## Sc2O3 in R-3c, #167
PET-OMat-S (machine-learned potential) results
volume: 12.0 Å³ per atom
experimental value: Sc2O3 (Ia-3): volume 11.89 Å³/atom (296 K, diffraction)

## TiNiSi2 in P4/mmm, #123, uniaxial [001] strain of +2.4%
LDA results
volume: 12.3 Å³ per atom